{"compound": "HfMoN2", "space_group": "P-3m1", "method": "DFT-PBE", "E_f [eV/atom]": -0.9}
{"compound": "MoSeTe", "system": "two-dimensional crystal", "method": "DFT (LDA)", "remark": "doubtful", "valence band maximum below the vacuum level [eV]": 5.1}
{"compound": "Ga3B2Sb5", "space_group": "R3m", "method": "DFT-r2SCAN", "volume [Å3/atom]": 24}
{"compound": "Mg2Cu5", "space_group": "I4/mmm", "system": "biaxial ε_∥ = +3%, (001) plane", "method": "PET-MAD-S 1.6 (machine-learned potential)", "strain energy per atom [meV atom⁻¹]": 6.014, "mean in-plane stress (negative in compression) [GPa]": 2.491}
{"compound": "L12 Fe3Ge", "method": "DFT (LDA)", "volume [Å3/atom]": 11, "experiment": "Fe3Ge (P63/mmc): volume 12.21 Å³/atom (diffraction)"}
{"compound": "Pb3As2O8", "space_group": "C2", "method": "DFT-PBEsol", "m_e* [mₑ]": 1.22}
{"compound": "ordered Al0.125In0.125Ga0.75Sb", "space_group": "F-43m", "system": "biaxial ε_∥ = +2%, (110) plane", "method": "DFT-PBE", "volume [Å3/atom]": 32}
{"compound": "Pb3NbPO8", "space_group": "R3m", "system": "keeping the Pb3VPO8 lattice", "method": "vdW-DF-cx", "remark": "doubtful", "hole effective mass (harmonic mean over directions) [mₑ]": 2.837}
{"compound": "Fe4PtNi3", "space_group": "I4/mmm", "method": "PET-OMat-S (machine-learned potential)", "bulk modulus B [GPa]": 171}
{"compound": "TiVO4", "space_group": "Pnc2", "method": "DFT-PBE", "near-Fermi-level density of states (DOS, window half-width ≈ 0.4 eV) [states/eV per atom]": 0.404, "DOS spin polarization near E_F [%]": 97.35, "maximum spin magnetic moment on a single atom [μB]": 1.087}
{"compound": "InAl2PAs2", "space_group": "I-4m2", "method": "LDA (VWN)", "hole effective mass (harmonic mean over directions) [mₑ]": 0.185}
{"compound": "diamond cubic tin", "method": "rev-vdW-DF2", "near-Fermi-level density of states (DOS, window half-width ≈ 0.2 eV) [states/eV per atom]": 0.086, "polycrystalline shear modulus in the Voigt-Reuss-Hill approximation [GPa]": 20.31, "modulus of elasticity (Hill average) [GPa]": 51.72, "c11 [GPa]": 56.67, "c12 [GPa]": 28.74, "c44 [GPa]": 26.10, "experiment": "C11 69 GPa (semiconducting form), C12 29.3 GPa (gray tin), C44 36.2 GPa (gray tin, 300 K); Sn (tetragonal (white tin), I41/amd): Young's modulus 53 GPa; Sn (β (tetragonal), I41/amd): shear modulus 20.6 GPa"}
{"compound": "LiMg14Sn", "space_group": "Amm2", "method": "PET-OMat-S (machine-learned potential)", "volume [Å3/atom]": 23}
{"compound": "Cu2ZnPbS4", "space_group": "I-42m", "method": "WC", "remark": "doubtful: it includes the strain energy of another functional's geometry", "E − E(I-4) [meV atom⁻¹]": 0.72}
{"compound": "rhombohedral lanthanum aluminum oxide", "space_group": "R-3c", "system": "biaxial ε_∥ = +1%, (0001) plane", "method": "PET-MAD-S 1.6 (machine-learned potential)", "volume [Å3/atom]": 11, "experiment": "unstrained LaAlO3 (R-3c): volume 10.85 Å³/atom (diffraction)"}
{"compound": "TiSiC2", "space_group": "P3m1", "system": "biaxial ε_∥ = -0.75%, (0001) plane", "method": "DFT-HSE06", "calculated minimum vertical band gap [eV]": 1.712}